Simulation summary

Crystal, Space group, System, Functional, Remark, Magnetization M [μB/atom], experimental value
Ag1 Mn1 Se2, R3m, -, BLYP, -, 0.98, -
Co2 Ni3 Ru1, P3m1, -, LDA, -, 0.72, -
CoAg, P3m1, -, PBEsol, -, 0.83, -
EuRh2, Fd-3m, -2.4% biaxial strain in the (001) plane, PBEsol, -, 2.10, -
5H-BaCrO3, P-3m1, on the lattice of BaVO3, r2SCAN, -, 0.40, -
Fe1 Mn1 Ni4 Pt4, P4mm, -, r2SCAN, not the ground state, 1.19, -
Ni1 Pt1, Amm2, -, BLYP, -, 0.56, "Ni0.5Pt0.5 (alloy, Fm-3m): saturation moment per atom = 0.22 μB (average moment per atom)"
In2CoSn, P63/mmc, -, WC, -, 0.18, -